DFT results

At the EAM (force field) level, Al10MoW (space group P312) (+2% biaxial strain in the (10-10) plane) shows a volume of 17.4 Å³ per atom. According to MACE-MPA-0 (machine-learned potential), Bi4P (space group I4/mmm) has a volume of 28.6 Å³ per atom. According to PBEsol, Fe3MnB4 (space group Pm) (+1% biaxial strain in the (001) plane) has a volume of 8.0 Å³ per atom. According to r2SCAN+rVV10, rock-salt ScSb (space group Fm-3m) has a volume of 25.3 Å³ per atom. Measurements on it find a volume of 24.87 Å³/atom (diffraction).